Computed values

Crystal  Space group  Functional  Volume [Å³ per atom]  experiment
KCrO2  R-3m  r2SCAN+rVV10  11.8  volume 11.97 Å³/atom (diffraction)
CaH(BH4)  R3  DFT (r2SCAN)  9.2  -
KPt₂Ga₃  R3̄m, rhombohedral  HSE06+D3  21.4  -
Ca₅Fe₃O₁₂  P1, triclinic  DFT (r2SCAN)  11.4  -